Computed values

Rb(AsF3)(BF4) in P-1 by DFT (r2SCAN) -> crystallographic density D_x 3.25 g/cm3, decomposition energy ΔE_d (compound minus competing phases) 13 meV/atom, cohesion energy 4.44 eV/atom
FrUTaO6 in P21, temperature: 300, mass of: Fr, mass: 220.0 by Boltzmann equation in r2SCAN, with Fr's mass set to 220 -> average lattice thermal conductivity at 300 K (BTE, r2SCAN) with the atomic mass of one element changed 1.43 W m⁻¹ K⁻¹, lattice thermal conductivity along the most conductive direction at 300 K (BTE, r2SCAN, atomic mass of one element changed) 1.47 W m⁻¹ K⁻¹, lattice thermal conductivity along the least conductive direction at 300 K (BTE, r2SCAN, one element's atomic mass modified) 1.37 W m⁻¹ K⁻¹, κ_L,max/κ_L,min at 300 K (r²SCAN, BTE, mass of one element modified) 1.07, direction-averaged κ_L at 300 K without isotope scattering (r2SCAN phonon BTE, modified atomic mass for one element) 1.43 W m⁻¹ K⁻¹, average phonon linewidth-to-frequency ratio at 300 K from the r2SCAN Boltzmann transport equation with the mass of one element modified 4.1 %
Ba4Ti3O10 in Fmm2 by DFT (r2SCAN) (remark: without LO-TO splitting) -> highest-frequency Γ mode without LO–TO splitting 652 cm^-1
Ca(OH)F in P213 by hybrid DFT (HSE06) -> calculated band gap 7.38 eV
TcAuZn2 in P4/mmm by DFT (r2SCAN) -> calculated band gap 0.00 eV
NaCdF3 in R3c by DFT (r2SCAN) (remark: without LO-TO splitting) -> highest-frequency Γ mode without LO–TO splitting 448 cm^-1
Cs2GeF6 in Fm-3m by hybrid DFT (HSE06) (remark: without LO-TO splitting) -> highest-frequency Γ mode without LO–TO splitting 604 cm^-1; vs experiment: highest zone-centre phonon = 614 cm⁻¹ (powder, Raman)
Sr6HgRe12O48 in P422 by DFT (r2SCAN) -> mean atomic volume 19.8 Å³/atom
HfSiO in P4/nmm by DFT (r2SCAN) -> crystallographic density D_x 9.51 g/cm3, decomposition energy ΔE_d (compound minus competing phases) 353 meV/atom, cohesion energy 6.46 eV/atom, Fermi-level density of states 0.15 per eV per atom
NiAs-type RhTe by r2SCAN, for the best-conducting or the mean polarisation -> lowest plasmon resonance energy (max-conductivity or avg. polarization) 6.98 eV
NaTlIn2Se4 in I422 by r2SCAN+rVV10 -> formation energy from the elements -0.81 eV/atom
CaIn7Sn in Fmm2 by DFT-PBEsol -> total magnetic moment per atom 0.00 μB/atom
scheelite HoCrO4 by a learned potential, at 300 K with vibrations, on a structure that the potential relaxed and DFT didn't -> mean atomic volume at T = 300 K from a machine-learned force field with lattice vibrations 11.69 Å³/atom; vs experiment: volume = 11.74 Å³/atom (diffraction)
Ca2AcCu3O6 in C2/m by r2SCAN+rVV10 -> mean atomic volume 12.7 Å³/atom
P2SBr2 in P2/c by r2SCAN+D4 -> formation energy from the elements -0.24 eV/atom
KGeBrF2 in P21/m by DFT (r2SCAN) -> mean atomic volume 24.5 Å³/atom